Simulation summary

Cu₃Al [P4/mmm, No. 123], neutral Cu on the Al site, 32-atom supercell | DFT-PBE | average outward displacement of the defect's nearest neighbors: -0.008 Å | largest displacement magnitude among host-lattice atoms: 0.016 Å
CoAgCu2 [P-6m2], (11-20) surface, 3.9 Å film | DFT-r2SCAN | D(E) averaged from about 0.2 eV below to about 0.2 eV above EF: 0.405 states/eV per atom | spin polarization ratio near the Fermi energy: -37.50 % | largest local magnetic moment (spin contribution): 2.003 μB
zinc-blende InAs [F-43m], Se substituting for As, 1 in 16 | rev-vdW-DF2 (remark: doubtful: it includes the strain energy of another functional's geometry) | substitutional energy: -0.17 eV
ilmenite TiFeO₃ [R3̄, No. 148] | PET-OMat-S (machine-learned potential) | V/N: 10.9 Å^3/atom [expt.: volume 10.53 Å³/atom (diffraction)]
Ti₂MnCo(110) [P4/mmm, No. 123], 6.2 Å thick | DFT-PBE (remark: doubtful) | D(E) averaged from about 0.2 eV below to about 0.2 eV above EF: 1.266 states/eV per atom
HfSi7C8 [Pm], N substituting for C (site 6 of 8), 6.25% N | DFT-PBEsol | computed largest gap near EF: 1.498 eV | computed highest occupied to lowest unoccupied eigenvalue gap: 0.000 eV
InAlN₂(112̄0) [R3m, No. 160], 9.9 Å thick | DFT (LDA) (remark: doubtful: it includes the strain energy of another functional's geometry) | E_surf: 1.76 J/m2
B₅P₃As₂ [Imm2, No. 44] | AM05 | formation energy from the elements: -0.25 eV/atom
C54 titanium disilicide(001), 6.3 Å thick | PW91 | D(E) averaged from about 0.2 eV below to about 0.2 eV above EF: 0.863 states/eV per atom
GST124 (GeSb₂Te₄) [R3m, No. 160], neutral Te monovacancy (next to 3 Sb), 28-atom cell, chemical potentials of the pure elements | optB88-vdW | E_f: 1.51 eV
NaLiSe [F4̄3m, No. 216] | AM05 | incompressibility: 28 GPa
Si₇C₆Ge [Cm, No. 8], Al incorporated on the Si sublattice (site 2 of 7), 7.14% Al doping | DFT-r2SCAN | a: 10.67 Å | cell parameter along the b axis: 3.128 Å | cell parameter along the c axis: 9.758 Å | average distance from the dopant site to its 4 nearest neighbors: 2.022 Å | relative change in mean atomic volume: 0.979 %
quartz (silica) [P3₂21, No. 154], (0001) face, 9.1 Å thick | SevenNet-0 (machine-learned potential) | E_surf: 2.21 J/m2 [expt.: SiO2 (quartz, P3121): mean surface energy 0.78 J/m² (powder)]
Mn₃Zn₂Al(110) [P4/mmm, No. 123], 7.8 Å thick | DFT-PBE | work function Φ: 4.34 eV
boron arsenide (BAs), C incorporated on the As sublattice in a sheet, substituted fraction x = 1/16 | DFT-PBEsol | largest local magnetic moment (spin contribution): 0.015 μB
Zr₃WO₈ [P1, No. 1] | DFT-PBE | V/N: 11.6 Å^3/atom
t-hafnium oxide | SevenNet-0 (machine-learned potential) | formation energy from the elements: -3.53 eV/atom [expt.: HfO2 (phase not stated): formation enthalpy -1113.7 kJ/mol]
normal spinel Mg2SnO4 [Fd-3m], In substituting for Sn, 1 in 4 | DFT-r2SCAN | net magnetic moment of the simulation cell (spin only): 0.985 μB | largest local magnetic moment (spin contribution): 0.148 μB
LaPdGa₃ [I4̄m2, No. 119], neutral Pd monovacancy, 25-atom supercell | DFT (LDA) | average outward displacement of the defect's nearest neighbors: -0.012 Å | largest displacement magnitude among host-lattice atoms: 0.237 Å
GaAlN₂ [Pmn2₁, No. 31] | DFT-PBEsol | computed band gap: 2.90 eV
Rb3Au3Sb2 [R-3m], Pb substituting for Au, 1 in 12 | revTPSS | computed highest occupied to lowest unoccupied eigenvalue gap: 0.000 eV
In₂AsP(112̄0) [P3m1, No. 156], 6.3 Å thick | r2SCAN+rVV10 (remark: doubtful: it includes the strain energy of another functional's geometry) | E_surf: 0.72 J/m2
MgCd₃S₂Se₂ [Cm, No. 8] | DFT-PBEsol (remark: without LO-TO splitting) | highest-frequency Γ mode without LO–TO splitting: 313 cm-1
FeB-type hafnium monosilicide, neutral Si monovacancy, 32-atom supercell | DFT-PBE | D(E) averaged from about 0.4 eV below to about 0.4 eV above EF: 0.414 states/eV per atom